Computed values

Within GGA-PBEsol, Mn₃Ni₃Sn₂ in No. 38 is found to have a lattice parameter a of 4.201 angstrom, a lattice parameter b of 5.337 angstrom, a lattice constant c of 9.336 angstrom, a mass per unit volume of 9.176 g/cc, a nearest-neighbor distance averaged over all atoms of 2.506 angstrom and a shortest Ni–neighbor distance in the first coordination shell of 2.480 angstrom.

GeSiO4 in P2 (-1% uniaxial strain along [001]) was studied in r²SCAN, where its lattice parameter a equals 5.537 angstrom, its lattice parameter b equals 4.963 angstrom, its lattice constant c equals 8.506 angstrom, its mass per unit volume equals 3.510 g/cc, its nearest-neighbor distance averaged over all atoms equals 1.651 angstrom and its shortest O–neighbor distance in the first coordination shell equals 1.616 angstrom.

Within GGA-PBE, SnC in No. 160 is found to have a lattice parameter a of 3.595 angstrom, a lattice constant c of 96.93 angstrom, a mass per unit volume of 6.603 g/cc, a nearest-neighbor distance averaged over all atoms of 2.201 angstrom and a d_min(Sn–any atom) of 2.200 angstrom.

Experimentally, HfS2 (P-3m1) has a density of 6.03 g/cm³. Within DFT-LDA, HfS₂ in No. 137 is found to have a lattice parameter a of 4.299 angstrom, a lattice constant c of 6.252 angstrom, a mass per unit volume of 6.971 g/cc, a nearest-neighbor distance averaged over all atoms of 2.496 angstrom and a d_min(Hf–any atom) of 2.496 angstrom.

Within GGA-PBE, PtSi₂C₂Sn in No. 44 (ε_[100] = +2%, uniaxial) is found to have a lattice parameter a of 3.136 angstrom, a lattice parameter b of 3.221 angstrom, a lattice constant c of 17.29 angstrom, a mass per unit volume of 7.491 g/cc, a nearest-neighbor distance averaged over all atoms of 2.021 angstrom and a shortest Pt–neighbor distance in the first coordination shell of 2.390 angstrom.

Within GGA-PBEsol, GeSi₅ in No. 119 ((110) biaxial strain, ε = -1%) is found to have a lattice parameter a of 3.872 angstrom, a lattice constant c of 16.25 angstrom, a mass per unit volume of 2.905 g/cc, a nearest-neighbor distance averaged over all atoms of 2.356 angstrom, a shortest Ge–neighbor distance in the first coordination shell of 2.385 angstrom and a longest Ge bond length in the first coordination shell of 2.385 angstrom.

SnWO₅ in No. 107 was studied in r²SCAN, where its lattice parameter a equals 5.298 angstrom, its lattice constant c equals 9.294 angstrom, its mass per unit volume equals 4.871 g/cc and its nearest-neighbor distance averaged over all atoms equals 1.860 angstrom.

InGaPSb in No. 25 ((010) biaxial strain, ε = +0.8%) was studied in GGA-PBEsol, where its lattice parameter a equals 4.219 angstrom, its lattice parameter b equals 4.233 angstrom, its lattice constant c equals 6.078 angstrom, its mass per unit volume equals 5.160 g/cc, its nearest-neighbor distance averaged over all atoms equals 2.529 angstrom and its shortest Sb–neighbor distance in the first coordination shell equals 2.623 angstrom.

Within GGA-PBE, K9Fe2Sn2 in Cmcm is found to have a lattice parameter a of 6.226 angstrom, a lattice parameter b of 10.78 angstrom and a lattice constant c of 34.41 angstrom.

ordered Hf₀.₂₅Ti₀.₇₅O₂ in No. 12 was studied in GGA-PBEsol, where its lattice parameter a equals 9.286 angstrom, its lattice parameter b equals 6.044 angstrom, its lattice constant c equals 4.665 angstrom, its mass per unit volume equals 5.710 g/cc, its nearest-neighbor distance averaged over all atoms equals 1.962 angstrom and its cell angle beta (conventional cell) equals 90.39 °.

NaLiNb2O6 in R3 was studied in r²SCAN, where its lattice parameter a equals 5.327 angstrom, its lattice constant c equals 13.87 angstrom, its mass per unit volume equals 4.555 g/cc and its nearest-neighbor distance averaged over all atoms equals 1.951 angstrom.

Within DFT-LDA, RuCu₃Al₈ in No. 21 ((010) biaxial strain, ε = +2%) is found to have a lattice parameter a of 4.973 angstrom, a lattice parameter b of 8.215 angstrom, a lattice constant c of 8.649 angstrom, a mass per unit volume of 4.771 g/cc, a nearest-neighbor distance averaged over all atoms of 2.518 angstrom and a shortest Ru–neighbor distance in the first coordination shell of 2.486 angstrom.

Within PBE+D3(BJ), Bi2Sb2S3Se3 in R3m (+1.5% uniaxial strain along [1-100]) is found to have a lattice parameter a of 4.056 angstrom, a lattice constant c of 55.28 angstrom, a mass per unit volume of 6.352 g/cc, a nearest-neighbor distance averaged over all atoms of 2.784 angstrom, a shortest S–neighbor distance in the first coordination shell of 2.680 angstrom and a longest S bond length in the first coordination shell of 2.744 angstrom.

Li₂NbBiO₆ in No. 146 ((0001) biaxial strain, ε = +1.2%) was studied in GGA-PBE, where its lattice parameter a equals 5.469 angstrom, its lattice constant c equals 14.54 angstrom, its mass per unit volume equals 5.445 g/cc, its nearest-neighbor distance averaged over all atoms equals 2.041 angstrom, its shortest Li–neighbor distance in the first coordination shell equals 2.157 angstrom and its longest Li bond length in the first coordination shell equals 2.319 angstrom.

TiWAl₄ in No. 38 (ε_[001] = +2%, uniaxial) was studied in GGA-PBEsol, where its lattice parameter a equals 3.963 angstrom, its lattice parameter b equals 3.822 angstrom, its lattice constant c equals 12.09 angstrom, its mass per unit volume equals 6.158 g/cc, its nearest-neighbor distance averaged over all atoms equals 2.681 angstrom and its shortest Ti–neighbor distance in the first coordination shell equals 2.711 angstrom.

SrPbRu₂O₆ in No. 121 ((001) biaxial strain, ε = -0.5%) was studied in GGA-PBE, where its lattice parameter a equals 5.541 angstrom, its lattice constant c equals 8.108 angstrom, its mass per unit volume equals 7.912 g/cc, its nearest-neighbor distance averaged over all atoms equals 2.116 angstrom, its shortest Sr–neighbor distance in the first coordination shell equals 2.566 angstrom and its longest Sr bond length in the first coordination shell equals 2.770 angstrom.

MnFePtNi9 in Amm2 was studied in GGA-PBEsol, where its lattice parameter a equals 3.525 angstrom, its lattice parameter b equals 5.008 angstrom, its lattice constant c equals 15.03 angstrom, its mass per unit volume equals 10.44 g/cc, its nearest-neighbor distance averaged over all atoms equals 2.457 angstrom and its shortest Ni–neighbor distance in the first coordination shell equals 2.437 angstrom.

HfSn₃S₈ in No. 166 (ε_[11̄00] = -1%, uniaxial) was studied in GGA-PBE, where its lattice parameter a equals 7.414 angstrom, its lattice constant c equals 18.14 angstrom, its mass per unit volume equals 4.535 g/cc, its nearest-neighbor distance averaged over all atoms equals 2.581 angstrom, its shortest Hf–neighbor distance in the first coordination shell equals 2.573 angstrom and its longest Hf bond length in the first coordination shell equals 2.579 angstrom.

Within PBE+U, Sr₃Ti₄Mn₂O₁₅ in No. 12 is found to have a lattice parameter a of 16.67 angstrom, a lattice parameter b of 3.855 angstrom, a lattice constant c of 9.487 angstrom and a cell angle beta (conventional cell) of 102.5 °.

Li₆MnB₄O₁₀ in No. 2 was studied in PBE+U, where its lattice parameter a equals 3.342 angstrom, its lattice parameter b equals 6.731 angstrom and its lattice constant c equals 9.406 angstrom.

Within PBE+U, Ba₅Fe₂V₃O₁₄ in No. 164 is found to have a lattice parameter a of 5.861 angstrom and a lattice constant c of 11.97 angstrom.

Within GGA-PBE, HfTa₂NbC₄ in No. 65 is found to have a lattice parameter a of 6.390 angstrom, a lattice parameter b of 9.035 angstrom, a lattice constant c of 3.191 angstrom, a mass per unit volume of 12.29 g/cc, a nearest-neighbor distance averaged over all atoms of 2.249 angstrom and a shortest Hf–neighbor distance in the first coordination shell of 2.274 angstrom.

Within r²SCAN, ScIn2N3 in Cmc21 (-1% uniaxial strain along [001]) is found to have a lattice parameter a of 10.66 angstrom, a lattice parameter b of 6.150 angstrom, a lattice constant c of 5.558 angstrom, a mass per unit volume of 5.772 g/cc, a nearest-neighbor distance averaged over all atoms of 2.123 angstrom and a shortest In–neighbor distance in the first coordination shell of 2.162 angstrom.

Within GGA-PBEsol, SnGeSi2O8 in Cmmm (at 5 GPa) is found to have a lattice parameter a of 6.103 angstrom, a lattice parameter b of 6.249 angstrom, a lattice constant c of 5.730 angstrom, a mass per unit volume of 5.707 g/cc, a nearest-neighbor distance averaged over all atoms of 1.813 angstrom and a shortest O–neighbor distance in the first coordination shell of 1.765 angstrom.

CuAl₇ in No. 12 (pressure: 1.5 GPa) was studied in GGA-PBEsol, where its lattice parameter a equals 9.644 angstrom, its lattice parameter b equals 5.588 angstrom, its lattice constant c equals 4.782 angstrom, its mass per unit volume equals 3.447 g/cc, its nearest-neighbor distance averaged over all atoms equals 2.738 angstrom and its shortest Cu–neighbor distance in the first coordination shell equals 2.720 angstrom.

ordered Sn₀.₅Si₀.₅O₂ in No. 3 ((100) biaxial strain, ε = +1.6%) was studied in GGA-PBEsol, where its lattice parameter a equals 5.679 angstrom, its lattice parameter b equals 5.361 angstrom, its lattice constant c equals 8.530 angstrom, its mass per unit volume equals 4.091 g/cc, its nearest-neighbor distance averaged over all atoms equals 1.726 angstrom and its shortest Si–neighbor distance in the first coordination shell equals 1.637 angstrom.

Mg₂SnGeO₄ in No. 8 (ε_[100] = -1%, uniaxial) was studied in rev-vdW-DF2, where its lattice parameter a equals 4.339 angstrom, its lattice parameter b equals 4.328 angstrom, its lattice constant c equals 11.04 angstrom, its mass per unit volume equals 4.872 g/cc, its nearest-neighbor distance averaged over all atoms equals 2.057 angstrom and its shortest Ge–neighbor distance in the first coordination shell equals 1.925 angstrom.

Pt₃NiSi₄ in No. 6 ((001) biaxial strain, ε = +3%) was studied in GGA-PBE, where its lattice parameter a equals 5.668 angstrom, its lattice parameter b equals 3.678 angstrom, its lattice constant c equals 5.775 angstrom, its mass per unit volume equals 10.43 g/cc, its nearest-neighbor distance averaged over all atoms equals 2.396 angstrom and its shortest Ni–neighbor distance in the first coordination shell equals 2.371 angstrom.

As measured, Mn5C2 (C2/c) has a = 11.672, b = 4.586, c = 5.097 Å (298 K, neutron powder diffraction, on the paper's own axes). As measured, unstrained Mn5C2 (C2/c) has a density of 7.36 g/cm³ (X-ray). Within GGA-PBEsol, Mn5C2 in C2/c (+1.5% biaxial strain in the (001) plane) is found to have a lattice parameter a of 11.61 angstrom, a lattice parameter b of 4.503 angstrom, a lattice constant c of 4.830 angstrom, a mass per unit volume of 7.923 g/cc, a nearest-neighbor distance averaged over all atoms of 1.962 angstrom and a shortest C–neighbor distance in the first coordination shell of 1.953 angstrom.

In the lab, CoPt (P4/mmm) shows a = 2.691, c = 3.684 Å (diffraction). In the lab, CoPt (phase not stated) shows a density of 15.7 g/cm³ (X-ray density). fct CoPt was studied in GGA-PBEsol, where its lattice parameter a equals 2.658 angstrom, its lattice constant c equals 3.666 angstrom, its mass per unit volume equals 16.29 g/cc, its nearest-neighbor distance averaged over all atoms equals 2.625 angstrom and its d_min(Pt–any atom) equals 2.625 angstrom.

Experiment gives AlAs (F-43m) a density of 3.7 g/cm³. wurtzite AlAs in No. 186 was studied in GGA-PBE, where its lattice parameter a equals 4.045 angstrom, its lattice constant c equals 6.646 angstrom, its mass per unit volume equals 3.594 g/cc, its nearest-neighbor distance averaged over all atoms equals 2.479 angstrom, its shortest As–neighbor distance in the first coordination shell equals 2.479 angstrom and its longest As bond length in the first coordination shell equals 2.490 angstrom.

Within GGA-PBE, TiW₄ in No. 12 (ε_[010] = -0.75%, uniaxial) is found to have a lattice parameter a of 13.07 angstrom, a lattice parameter b of 4.454 angstrom, a lattice constant c of 2.783 angstrom, a mass per unit volume of 16.21 g/cc, a nearest-neighbor distance averaged over all atoms of 2.723 angstrom and a shortest Ti–neighbor distance in the first coordination shell of 2.747 angstrom.